We ran PBEsol on Mn6ZnSnN2 (P4/mmm) (on the lattice of Mn6ZnGeN2) and found that its mean nearest-neighbour distance is 2.008 Å and its ⟨d_NN⟩ (Sn site, 12-fold coordination) is 2.655 Å.
When Pb2SnSiSb4 (I-4) (at 1.5 GPa) is calculated with r²SCAN, the theoretical E_g is 0.00 eV.
We ran SOGGA11 on Cd6S2SeTe3 (P3m1) and found that its atomic volume is 33.7 A^3/atom.
We ran non-SCC DFTB (tight binding) on O2Si (P6_322) (-1% strain applied along the [1-100] axis) and found that its elastic strain energy is 0.334 meV/atom and its tension-positive uniaxial stress is -0.741 GPa.
When Zn2Ga2N2SO (Pm) is calculated with PBE0-1/3, the theoretical direct band gap is 2.860 eV.
When brannerite-type O6V2Zn is calculated with LDA (remark: doubtful), the electron effective mass m* is 2.41 m₀.
In experiments on O10Sr4Ti3 (I4/mmm), the band gap is 3.39 eV (film, 49.3 nm, in the basal plane, ellipsometry and reflectivity). We ran HSE06 on Ruddlesden–Popper O10Sr4Ti3 and found that its theoretical E_g is 3.31 eV.
We ran rev-vdW-DF2 on ordered Hf0.5Zr0.5I2Cl (C2) (ε_biax = +1% in the (001) plane) and found that its reflectance R at λ = 589 nm is 14.46 %, its index of refraction at 589 nm is 2.224, its k (589 nm) is 0.070, its index of refraction at 193 nm is 2.227 and its k (193 nm) is 1.208.
We ran PBEsol on AuAlSnSe4 (I-4) (remark: without LO-TO splitting) and found that its highest Γ-point phonon frequency is 352 1/cm.
When Mn5W4 (P-3m1) is calculated with PET-OMat-S (machine-learned potential), the lowest ω_opt(Γ) (< 0 if imaginary) is 90.02 1/cm.
When alpha-O4SrU is calculated with PBEsol, the static dielectric constant ε_0 is 20.4.
When NNbRu (P4/nmm) is calculated with MACE-MPA-0 (machine-learned potential), the lowest ω_opt(Γ) (< 0 if imaginary) is 78.85 1/cm.
We ran r²SCAN on CGd2 (R-3m) and found that its DOS within ~0.2 eV of E_F is 0.419 states/eV per atom, its average Fermi velocity is 3.428 10⁵ m/s, its spin polarization around the Fermi energy is 5.41 % and its highest spin magnetic moment among all atomic sites is 7.176 Bohr magnetons.
When AsLa2O8P (I-4) (-1% strain applied along the [100] axis) is calculated with r²SCAN, the elastic strain energy is 0.509 meV/atom and the tension-positive uniaxial stress is -0.959 GPa.
We ran HSE06 on Al5Pt2Ta (I4/mmm) and found that its DOS within ~0.2 eV of E_F is 0.283 states/eV per atom.
We ran HSE06 on Br5ClRb2Sn (I4mm) and found that its reflectance R at λ = 589 nm is 8.531 %, its index of refraction at 589 nm is 1.825, its k (589 nm) is 0.000, its index of refraction at 193 nm is 2.542 and its k (193 nm) is 0.253.
Measurements on unstrained PbCl2 (Pnma) find an electronic permittivity of 4.5 (square of refractive index). Measurements on unstrained PbCl2 (cotunnite, Pnma) find a refractive index of 2.217 (at 589 nm). We ran PBEsol on cotunnite (PbCl2) (Pnma) (+0.75% shear strain between [010] and [100]) and found that its lowest ω_opt(Γ) (< 0 if imaginary) is 23.95 1/cm, its one-third of the trace of the high-frequency dielectric tensor is 5.195 and its directionally averaged long-wavelength refractive index is 2.279.
We ran PBEsol on BiCd2PRb2 (P4mm) and found that its lowest ω_opt(Γ) (< 0 if imaginary) is 43.24 1/cm.
When F2Na4SrTe2 (P4/mmm) (at 1 GPa) is calculated with r2SCAN+D3(BJ), the relative change in volume ΔV/V_0 is -10.69 %.
We ran r²SCAN on Ba2F2NiO2 (I4/mmm) and found that its DOS within ~0.2 eV of E_F is 0.272 states/eV per atom, its spin polarization around the Fermi energy is -67.40 % and its highest spin magnetic moment among all atomic sites is 1.055 Bohr magnetons.
When AgLi4 (I4/m) is calculated with r²SCAN, the theoretical E_g is 0.00 eV.
We ran r2SCAN+D3(BJ) on SeV2 (P4/nmm) (+0.8% strain applied along the [001] axis) and found that its DOS within ~0.2 eV of E_F is 0.758 states/eV per atom, its elastic strain energy is 0.308 meV/atom and its tension-positive uniaxial stress is 0.738 GPa.
When ordered Sn2BTe0.5Se0.5 (P-6m2) (same cell size and shape as Sn4C2TeSe) is calculated with r²SCAN, the mean nearest-neighbour distance is 2.621 Å and the ⟨d_NN⟩ (B site, 6-fold coordination) is 2.493 Å.
As measured, Cr2CuS4 (Fd-3m) has a = 9.81 Å (diffraction). When spinel Cr2CuS4 (initial structure: Fd-3m) is calculated with PBEsol, the mass density is 4.327 g/cm3, the mean nearest-neighbour distance is 2.259 Å, the a is 9.684 Å and the smallest separation between any copper atom and another atom is 2.223 Å.
We ran HSE06 on Au5SiZn4 (P4/mmm) and found that its DOS within ~0.2 eV of E_F is 0.211 states/eV per atom.
When AlCFeSc2 (P4/mmm) (at 9 GPa) is calculated with HSE06, the theoretical E_g is 0.00 eV.
We ran HSE06 on H4O2SSeSi2 (Pc) and found that its theoretical E_g is 4.30 eV.
When AgAuK2O2 (C2/m) is calculated with HSE06, the theoretical direct band gap is 2.907 eV and the harmonic mean of the directional hole effective masses is 0.954 m₀.
We ran MS-PBEl on C3NbTaV2 (R3m) (remark: doubtful: it includes the strain energy of another functional's geometry) and found that its E_f is -0.47 eV/atom.
We ran r²SCAN on ordered NbSe0.5S0.5 (Pmm2) (Pmm2 configuration, 50% heteroatomic pairs) and found that its atomic volume is 16.8 A^3/atom.
We ran PBEsol+D3(BJ) on C4H6O2 (P2_1/c) (at 3 GPa) and found that its theoretical direct band gap is 4.861 eV.
When HfNiSi3 (P2/m) is calculated with r²SCAN, the minimum first-shell distance around Ni is 2.146 Å and the maximum distance from Ni to its first-shell neighbors is 2.237 Å.